{"compound": "cubic hafnium indium nitride HfIn3N4", "space_group": "#221", "system": "+1.6% biaxial strain in the (110) plane", "method": "HSE06", "volume [Å³/atom]": 13}
{"compound": "cubic Ta-Ag-Sn compound Ta6AgSn", "space_group": "#200", "method": "PBEsol+SOC", "remark": "doubtful: the average over energy may be far from the value at the Fermi level itself, and can even change the other way", "density of states within about 0.2 eV of the Fermi level [states/eV per atom]": 1.409}
{"compound": "tetragonal Ti-Nb-Au compound TiNbAu", "space_group": "#129", "system": "at 16 GPa", "method": "r2SCAN", "remark": "without LO-TO splitting", "highest zone-center phonon frequency [cm-1]": 281}
{"compound": "rhombohedral molybdenum nitride MoN", "space_group": "#160", "method": "r2SCAN+SOC", "volume [Å³/atom]": 10, "experimental value": "MoN (P63mc): volume = 10.01 Å³/atom (diffraction)"}
{"compound": "rhombohedral potassium rubidium bismuth fluoride K2RbBiF6", "space_group": "#146", "method": "HSE06+BSE", "binding energy of the lowest direct exciton [eV]": 2.076, "energy of the lowest bright exciton [eV]": 4.184, "refractive index at 589 nm with excitons": 1.614}
{"compound": "MgZnO2", "space_group": "P4/nmm", "system": "at 4 GPa", "method": "r2SCAN", "volume [Å³/atom]": 9}
{"compound": "rhombohedral lanthanum zinc platinum oxide La2ZnPtO6", "space_group": "#148", "method": "PET-OMat-S (machine-learned potential)", "volume [Å³/atom]": 13}
{"compound": "tetragonal ordered Ta0.5Nb2.5In", "space_group": "#139", "method": "PET-OMAD-S (machine-learned potential)", "formation energy [eV/atom]": 0.0}
{"compound": "cubic Ti-Os-Ir-In compound TiOsIrIn", "space_group": "#216", "method": "LDA", "density of states within about 0.2 eV of the Fermi level [states/eV per atom]": 0.271, "mean Fermi velocity [10⁵ m/s]": 1.853}
{"compound": "trigonal indium gallium aluminum antimonide InGa2Al3Sb6", "space_group": "#156", "system": "+1% biaxial strain in the (11-20) plane", "method": "PET-MAD-S 1.6+D3(BJ) (machine-learned potential)", "energy relative to the unstrained cell [meV/atom]": 1.765, "mean in-plane stress, positive in tension [GPa]": 0.959}
{"compound": "NaGaP2Se3S3", "space_group": "P1", "method": "rVV10", "hole mass (harmonic mean over directions) [m_e]": 1.128, "shear modulus (Hill average) [GPa]": 13.62, "Young's modulus (Hill average) [GPa]": 34.84, "Poisson's ratio (Hill average)": 0.279}
{"compound": "tetragonal Rh-Cu compound RhCu8", "space_group": "#139", "method": "MACE-MPA-0 (machine-learned potential)", "lowest optical phonon at the zone centre (negative if imaginary) [cm⁻¹]": 122.1}